Calculated properties

crystal	symmetry	case	functional	remark	result	experimental value
VTaN2	Imm2, No. 44	[010] axis strained by -4.5%, remaining dimensions unchanged	DFT-PBE	-	mean nearest-neighbor separation 2.085 Å; minimum distance from V to its nearest neighbors 2.081 Å; longest V–neighbour distance in the first coordination sphere 2.180 Å	-
Au2NaKRb4O2	P4/mmm, No. 123	-3% equibiaxial strain in (001)	HSE03	doubtful: the step to a band edge, which was taken from another method's bands, may not hold here	calculated bandgap energy 0.99 eV	-
TlKCl2	P-3m1, No. 164	-	PET-MAD-S 1.6 (machine-learned potential)	-	lowest zone-center optical phonon frequency (negative if imaginary) 43.59 cm⁻¹	-
MnFe2Pt	P-6m2	-	MACE-MPA-0 (machine-learned potential)	-	bulk modulus B 140 GPa	-
Sc2InAlN4	Pmmm	at 20 GPa	DFT-PBEsol	doubtful	mean clamped-ion dielectric constant 10.61; static refractive index n(0) averaged over directions 3.258	-
SnPbCSe	R3m, No. 160	pressurized to 2 GPa	DFT-HSE06	-	calculated bandgap energy 0.65 eV	-
CaLaNi2S6	Fm-3m	-	PET-OMat-S (machine-learned potential)	-	heat of formation -0.86 eV/atom	-
Ga2Pd2Ce	P4/nmm, No. 129	-1.5% equibiaxial strain in (110)	DFT-PBEsol	-	perpendicular strain ε⊥ along the (110) normal 2.904 %	-
LiZnGa2	P2/m	on the lattice of LiCdGa2	SCAN	-	density of states within about 0.4 eV of the Fermi energy 0.329 states/eV per atom	-
Pd4SiGe3	P2_1/m, No. 11	pressurized to 3 GPa	DFT-r2SCAN	-	average volume per atom 15.5 Å³/atom	-
chalcopyrite InCuSe2	I-42d, No. 122	+1% [001] uniaxial strain	DFT-PBE	-	average volume per atom 25.4 Å³/atom	unstrained InCuSe2 (I-42d): volume 24.24 Å³/atom (diffraction)
hexagonal NiS	-	+1.2% equibiaxial strain in (11-20)	DFT-PBEsol	without LO-TO splitting	highest optical phonon frequency at Γ 285 cm⁻¹	unstrained NiS (R3m): highest zone-centre phonon 370 cm⁻¹ (Raman)
anti-CdI2-type Ti2O	-	+0.5% equibiaxial strain in (0001)	r2SCAN+rVV10	-	density of states within about 0.2 eV of the Fermi energy 0.329 states/eV per atom	-
fluorite ThO2	-	+1.8% [001]/[110] shear strain	PET-MAD-S 1.6 (machine-learned potential)	without LO-TO splitting	highest optical phonon frequency at Γ 446 cm⁻¹	unstrained ThO2 (Fm-3m): highest zone-centre phonon 465.7 cm⁻¹ (Raman)
SnCdO2	I4mm, No. 107	-	DFT-PBE	-	calculated bandgap energy 0.64 eV	-
CoSm2O4	Cmce, No. 64	-	PBE+U	-	average volume per atom 13.2 Å³/atom	-
Zr2SrPbO6	Fm-3m, No. 225	-	DFT-PBEsol	-	average volume per atom 14.2 Å³/atom	-
CdGeAs4P2	P-6m2, No. 187	pressurized to 3 GPa	DFT-PBEsol	-	lattice constant a 3.559 Å; lattice parameter c 13.18 Å; mass density 6.277 g cm⁻³; mean nearest-neighbor separation 2.575 Å	-
PdNa2H4	I4/mmm, No. 139	-	DFT (LDA)	doubtful: it includes the strain energy of another functional's geometry	heat of formation -0.35 eV/atom	-
TaSi3C4	P3m1	-	vdW-DF2	-	calculated bandgap energy 0.00 eV	-
AlCu2Pt	Cmmm, No. 65	-	vdW-DF-cx	-	density of states within about 0.2 eV of the Fermi energy 0.373 states/eV per atom; average vF 6.646 10⁵ m/s	-
tetragonal Pt2Si	-	-1% equibiaxial strain in (001)	PET-OMAD-S (machine-learned potential)	without LO-TO splitting	highest optical phonon frequency at Γ 333 cm⁻¹	-
CoMnNa2As2	P-4m2, No. 115	+1.6% equibiaxial strain in (110)	WC	doubtful	net spin moment 0.28 Bohr magnetons per atom	-
InZnCuSb2	Pmmm, No. 47	-	PET-OMat-S (machine-learned potential)	-	average volume per atom 23.6 Å³/atom	-
orthorhombic SiSe2	Ibam, No. 72	-	DFT (LDA)	doubtful: it relaxed to a cell whose proportions differ from the given one's by over 8%	average volume per atom 25.9 Å³/atom	volume 28.28 Å³/atom (diffraction)
Pt4GeSi3	Pm, No. 6	-	DFT-PBEsol	-	heat of formation -0.66 eV/atom	-
NiSi2	Fm-3m	+1.2% uniaxial strain along [001]	DFT-PBE	-	density of states within about 0.2 eV of the Fermi energy 0.305 states/eV per atom; average vF 6.814 10⁵ m/s; strain energy per atom 0.470 meV/atom; σ_uniaxial (tensile > 0) 0.940 GPa	-
ZnPbSeTe	Fmmm, No. 69	pressurized to 2 GPa	DFT-PBEsol	-	average volume per atom 24.3 Å³/atom	-
Co2P	Fm-3m, No. 225	cell parameters taken from Ir2P	DFT (LDA)	-	bulk modulus B 64 GPa	-
GaAl2B2N5	R3m	-	DFT (LDA)	-	calculated bandgap energy 2.85 eV	-
Ni3Co3Mn2	P-4m2, No. 115	-	TPSS	-	density of states within about 0.2 eV of the Fermi energy 1.295 states/eV per atom; spin polarization around the Fermi energy 6.99 %; largest on-site spin moment 2.984 Bohr magnetons	-
InGa3Se3S	P3m1	-2.4% biaxial strain in the (0001) plane, other dimensions held	HSE06@PBE	-	calculated bandgap energy 1.88 eV	-